Computed values

We ran HSE06 on Fe3Al2Si4 (Cmcm) and found that its calculated band-gap energy is 0.00 eV. Measurements on BiB3O6 (C2) find a = 7.116, b = 4.993, c = 6.508 Å (monoclinic, crystal structure from earlier work, on the paper's own axes). When α-BiB₃O₆ (C2) is calculated with PBE (remark: it relaxed far from the starting structure), the cell length a is 6.887 Å, the lattice parameter b is 5.577 Å, the cell length c is 6.697 Å and the crystallographic angle β is 105.04 deg. We ran PBE+D3 on KPb₂Cl₅ (P2₁/c) (remark: it relaxed far from the starting structure) and found that its stiffness matrix element C33 is 38.4 GPa, its stiffness matrix element C44 is 12.7 GPa and its stiffness matrix element C66 is 15.3 GPa. In experiments on LaSe (Fm-3m), the formation enthalpy is -405 kJ/mol, or -2.099 eV/atom (cubic, 298 K). When rock-salt LaSe (Fm-3m) is calculated with PBE, the formation enthalpy is -1.99 eV/atom. We ran optB88-vdW on dwornikite (NiSO₄·H₂O) (remark: in its own antiferromagnetic order) and found that its net magnetization is 0.00 μB/atom. Experiment gives TeO2 (P41212) a = 4.81, c = 7.613 Å (paratellurite, tetragonal). We ran vdW-DF3-opt2 on α-TeO₂ and found that its cell length a is 4.833 Å and its cell length c is 7.507 Å. When LuAg₂ (I4/mmm) is calculated with vdW-DF3-opt2, the formation enthalpy is -0.34 eV/atom. When BaMgF₄ (Cmc2₁) is calculated with PBE+D3, the stiffness matrix element C33 is 94.4 GPa, the stiffness matrix element C44 is 20.5 GPa and the stiffness matrix element C66 is 29.9 GPa. We ran PBE0 on pyrochlore La₂Hf₂O₇ (Fd3̄m) (remark: the highest of several) and found that its longitudinal optical phonon frequency at the Γ point is 655 cm^-1. In the lab, LiNb3O8 (P21/c) shows a volume of 11.39 Å³/atom (diffraction). When LiNb₃O₈ (P2₁/c) is calculated with r2SCAN, the volume per atom is 11.5 Å³ per atom. In experiments on Li2CO3 (C2/c), the volume is 9.73 Å³/atom (diffraction). When zabuyelite (Li2CO3) (C2/c) is calculated with HSEsol, the volume per atom is 9.5 Å³ per atom. In experiments on CuI (F-43m), the C44 is 18.2 GPa (sphalerite). We ran MS2 on gamma-CuI (F4̄3m) and found that its stiffness matrix element C33 is 56.7 GPa, its stiffness matrix element C44 is 23.4 GPa and its stiffness matrix element C66 is 23.4 GPa. In experiments on Sb2O5 (C2/c), the volume is 11.37 Å³/atom (diffraction). We ran revPBE+D3 on Sb₂O₅ (C2/c) and found that its volume per atom is 11.7 Å³ per atom. We ran revPBE+D3 on chalcostibite CuSbS2 (Pnma) and found that its ε∞ is 15.0. In experiments on EuS (Fm-3m), a = 5.969 Å (rock salt). We ran r²SCAN0 on rocksalt EuS (Fm3̄m) and found that its cell length a is 5.977 Å. When wurtzite-stannite Li₂CdGeS₄ is calculated with vdW-DF-cx, the formation enthalpy is -0.88 eV/atom. As measured, CoBr2 (P-3m1) has a band gap of 3.0 eV (film, 1 layer, scanning tunnelling spectroscopy). When CdI2-type CoBr₂ (at the r2SCAN+U+rVV10 geometry) is calculated with r²SCANh, the calculated band-gap energy is 3.00 eV. We ran vdW-DF-cx on PbBiO₂Cl (Cmcm) and found that its formation enthalpy is -1.38 eV/atom. Experiment gives Mg (P63/mmc) a volume of 23.79 Å³/atom (diffraction). When hcp Mg (P6₃/mmc) is calculated with B3LYP, the volume per atom is 23.0 Å³ per atom. We ran AM05 on defect chalcopyrite HgIn₂Te₄ (I4̄) and found that its formation enthalpy is -0.28 eV/atom. Measurements on AlAs (F-43m) find a bulk modulus of 77.2 GPa. We ran revPBE on cubic AlAs and found that its incompressibility is 65 GPa. Experiment gives ZnCr2O4 (Fd-3m) a bulk modulus of 183.1 GPa (spinel). We ran vdW-DF2 on zincochromite (ZnCr₂O₄) and found that its incompressibility is 161 GPa. When NiO (Fm-3m) is measured, the band gap is 4.3 eV (rocksalt (cubic)). When rocksalt NiO is calculated with BLYP, the calculated band-gap energy is 0.96 eV. When CsCaCl3 (Pm-3m) is measured, a = 5.396 Å (perovskite). When cubic perovskite CsCaCl3 (Pm-3m) is calculated with optB88-vdW, the cell length a is 5.373 Å.